Compound, Space group, System, Theory, Remark, Result, lab value
zinc blende gallium arsenide, -, -, DFT-PBEsol, -, average volume per atom 22.7 Å³/atom, volume 22.59 Å³/atom (diffraction)
Sn8AgNi, C222, -, vdW-DF-cx, -, calculated VBM–CBM gap 0.00 eV, -
Fe2C, Pnnm, spins ferromagnetic, MS2, -, density of states within about 0.2 eV of the Fermi energy 0.642 states/eV per atom; spin polarisation near the Fermi level -55.23 %; maximum local spin moment 1.808 Bohr magnetons, -
D019 yttrium trialuminide, -, -, DFT (r2SCAN), -, calculated VBM–CBM gap 0.00 eV, -
Al2BiLaO6, R32, -, DFT-PBEsol, without LO-TO splitting, ω_max(Γ) 737 cm^-1, -
Al4NPAs2, P-42m, -, WC, doubtful, density of states within about 0.2 eV of the Fermi energy 0.032 states/eV per atom, -
CoMo, R-3m, "biaxial ε∥ = +0.75%, (0001) plane", PET-OMat-S (machine-learned potential), -, strain energy 1.879 meV atom⁻¹; average in-plane stress (σxx + σyy)/2 (tensile > 0) 2.969 GPa, -
CdAuPr, P6_3/mmc, -, PET-OMat-S (machine-learned potential), without LO-TO splitting, ω_max(Γ) 140 cm^-1, -
zinc blende ZnS, F-43m, -, hybrid DFT (HSE06), -, calculated min. direct gap 3.392 eV, "band gap 3.7 eV (zincblende, 300 K)"
AlCoTi, P3m1, -, EAM (force field), doubtful: it relaxed to a cell whose proportions differ from the given one's by over 8%, average volume per atom 15.1 Å³/atom, -
3R-gallium selenide, -, -, vdW-DF-C09, -, average volume per atom 24.4 Å³/atom, GaSe (P63/mmc): volume 24.24 Å³/atom (diffraction)
Mo2WNb2, R-3m, "biaxial ε∥ = -2%, (0001) plane", DFT (r2SCAN), -, lattice strain Δd/d0 of the (0001) planes 2.672 %, -
hcp indium, -, -, RPBE, without LO-TO splitting, ω_max(Γ) 95 cm^-1, -
ordered PbHf0.5Ti0.5O3, Amm2, -, DFT-PBE, -, average volume per atom 13.9 Å³/atom, -
Pb2SbTaO6, Pmm2, -, DFT-PBE, doubtful: it includes the strain energy of another functional's geometry, formation energy per atom -1.66 eV per atom, -
C, Fd-3m, -, vdW-DF-cx, -, average volume per atom 5.7 Å³/atom, "volume 5.67 Å³/atom (323 K, diffraction)"
ordered Ta0.5Nb2.5CN2, C2/m, "biaxial ε∥ = -1.6%, (010) plane", DFT-PBE, -, calculated VBM–CBM gap 0.00 eV, -
Ba2TaSnO6, P4/mmm, -, DFT (r2SCAN), -, calculated VBM–CBM gap 0.00 eV, -
ordered Ge0.4Si0.6O2, C2, "biaxial ε∥ = +0.5%, (001) plane", rigid-ion Morse (force field), -, average volume per atom 23.9 Å³/atom, -
SnGe3Te4, Cmmm, -, DFT-PBEsol, -, formation energy per atom -0.13 eV per atom, -
FeCoO4, -, "sheet, +1% biaxial strain in its plane", CHGNet 0.3.0 (machine-learned potential), -, strain energy 0.017 meV atom⁻¹; mean normal membrane stress (tension positive) 0.323 N/m, -
cubic SrSnO3, Pm-3m, -, DFT-PBE, -, calculated density 6.119 g/cm3; mean nearest-neighbour distance 2.221 Å; cell length a 4.102 Å; mean distance d_avg of the 6 nearest atoms from the Sn site 2.051 Å, "SrSnO3 (orthorhombic, Pnma): density 6.56 g/cm³ (powder, X-ray density)"
SnZrS2Se2, -, two-dimensional structure, hybrid DFT (HSE06), "doubtful: the step to a band edge, which was taken from another method's bands, may not hold here", electron affinity χ 6.07 eV, -
ordered Mg0.5Hg0.5S, P-4m2, -, DFT-PBEsol, -, arithmetic mean of the Voigt and Reuss shear moduli 16.69 GPa; VRH-averaged elastic modulus E 45.73 GPa; elastic modulus C11 90.11 GPa; elastic modulus C12 38.85 GPa; elastic modulus C13 51.97 GPa, -